Simulation summary

crystal; space group; case; theory; remark; result; measured
cristobalite-type AlPO4 (100) surface; I-4; d_slab = 10.2 Å; DFT-PBE; -; valence band maximum below the vacuum level 8.37 eV; -
ZrSnTe4 (zirconium tin telluride); P3m1; -; DFT-PBE; -; density of states within about 0.4 eV of the Fermi energy 0.430 states/eV per atom; -
Mg2GaAl3O8; R-3m; neutral Ga-on-Mg antisite, 28-atom cell; DFT-r2SCAN; doubtful; "total magnetic moment per cell 0.440 Bohr magnetons; maximum atom-resolved spin moment 0.065 Bohr magnetons"; -
Zn3S2Te; R3; -; SevenNet-0 (machine-learned potential); -; "c44 16.49 GPa; highest Γ-point phonon frequency of the simulation cell 250.8 cm^-1"; -
Al5PAs3Sb (010) surface; Imm2; d_slab = 8.2 Å; DFT-r2SCAN; -; calculated energy gap 1.05 eV; -
InGaS2; -; sheet; PBE+D3; doubtful; valence band maximum below the vacuum level 6.21 eV; -
Ta-Ga-Ag compound TaGa2Ag; Fmmm; -; DFT-PBEsol; doubtful: it includes the strain energy of another functional's geometry; enthalpy of mixing ΔH_mix from the I4/mmm end members TaGa3 and TaAg3 217.8 meV atom⁻¹; -
Ag3AuS2 (silver gold sulfide); R32; (0001) slab, d_slab = 8.2 Å; LAK; doubtful: it includes the strain energy of another functional's geometry; E_surf 0.74 J/m²; -
Fe2CoNiB2; Fmm2; (110) surface, 5.3 Å film; DFT (LDA); doubtful; maximum atom-resolved spin moment 2.454 Bohr magnetons; -
Cu-Ni compound CuNi; P4/mmm; (110) slab, d_slab = 7.0 Å; WC; -; "density of states within about 0.2 eV of the Fermi energy 1.127 states/eV per atom; spin polarization around the Fermi energy -62.62 %; maximum atom-resolved spin moment 0.718 Bohr magnetons"; -
Fe; Fm-3m; (110) surface, 10.8 Å film; revPBE; doubtful: it includes the strain energy of another functional's geometry; E_surf 2.99 J/m²; Fe (phase not stated): mean surface energy 1.95 J/m² (solid-vapor surface)
FeB-type TiSi; Pnma; (001) surface, 9.9 Å film; DFT (LDA); -; density of states within about 0.2 eV of the Fermi energy 0.833 states/eV per atom; -
SnGe2; P-3m1; -; DFT-PBE; -; density of states within about 0.2 eV of the Fermi energy 0.065 states/eV per atom; -
rock-salt SnSe (001) surface; Fm-3m; d_slab = 12.0 Å; DFT-HSE06; -; valence band maximum below the vacuum level 4.47 eV; SnSe (orthorhombic (GeS-type, Pnma)): ionisation energy 4.92 eV ((100) face, XPS secondary cut-off)
Mo2W2Ge3Si5; Pm; neutral antisite Si on the W sublattice (Si_W) (next to 4 Ge and 6 Si), pure-element reservoirs, 24-atom supercell; DFT-PBEsol; -; formation energy 4.09 eV; -
Be-Zn-Ta-Ga compound BeZnTa6Ga2; Amm2; -; PET-OMat-S (machine-learned potential); -; "polycrystalline shear wave velocity 2.624 km s⁻¹; θD^el 344.2 K"; -
α-SnS; Pnma; (010) surface, 8.1 Å film; DFT-HSE06; -; conduction band minimum below the vacuum level 3.84 eV; SnS (Pnma): electron affinity 3.65 eV (single crystal, 300 K, XPS and IPES)
rock-salt BaSe (001) surface; -; d_slab = 13.1 Å; HSE06@PBE; -; conduction band minimum below the vacuum level 2.11 eV; BaSe (cubic, Fm-3m): electron affinity 0.95 eV (298 K)
CeFeCoGe2 (cerium iron cobalt germanide); I-4m2; (100) slab, d_slab = 4.0 Å; DFT-PBE; doubtful; work function 4.21 eV; -
In3Al3AsSb5; Pmm2; -; DFT-r2SCAN; -; "cell parameter a 4.436 angstrom; lattice parameter b 4.451 angstrom; lattice parameter c 18.83 angstrom"; -
HfGeTe4 (110) surface; Cmc21; d_slab = 3.8 Å; PBE0@PBE; -; calculated Eg^dir 2.806 eV; -
Al3In2GaSe6 (aluminum indium gallium selenide); -; 2D form; MS2; doubtful; conduction band minimum below the vacuum level 3.68 eV; -
beta-MoGe2 (001) surface; I4/mmm; d_slab = 12.3 Å; DFT-PBEsol; -; "avg. NN distance rNN 2.657 angstrom; distance between the top and bottom atomic planes of the slab 10.84 angstrom; closest atom–atom distance 2.636 angstrom"; -
metacinnabar (HgS); -; Al on the Hg site (Al_Hg), 1-in-16 replacement; DFT-r2SCAN; doubtful; substitution energy -2.15 eV; -
TiMoSi2 (titanium molybdenum silicide); Imm2; -; DFT-PBEsol; -; "cell parameter a 3.084 angstrom; lattice parameter b 7.870 angstrom; lattice parameter c 4.736 angstrom; density 5.779 g/cm³; avg. NN distance rNN 2.564 angstrom; closest atom–atom distance 2.557 angstrom"; -
3R-MoTe2; -; 2D form, 2L; DFT-r2SCAN; doubtful; conduction band minimum below the vacuum level 3.83 eV; MoTe2 (P63/mmc): electron affinity 4.14 eV (film, 5.6 nm, UPS valence edge combined with the Tauc gap)
Pd-Ni compound PdNi; R-3m; (11-20) slab, d_slab = 5.3 Å; DFT-PBEsol; -; "density of states within about 0.2 eV of the Fermi energy 1.757 states/eV per atom; spin polarization around the Fermi energy -81.36 %; maximum atom-resolved spin moment 0.930 Bohr magnetons"; -
Ti2GeO6; C2; -; DFT-HSE06; -; calculated energy gap 5.33 eV; -
C4Si (10-11) surface; R-3m; d_slab = 7.1 Å; DFT-HSE06; -; calculated energy gap 0.00 eV; -
Co-Ir compound Co3Ir; Pm-3m; -; DFT-PBE; doubtful: it includes the strain energy of another functional's geometry; enthalpy of formation 0.10 eV/atom; -
LiSbO3 (11-20) surface; R-3; d_slab = 10.4 Å; SevenNet-l3i5 (machine-learned potential); -; E_surf 1.16 J/m²; -
SnHfO3 (tin hafnium oxide); R-3; 2D form, 2L; HSE06@PBE; -; conduction band minimum below the vacuum level 2.16 eV; -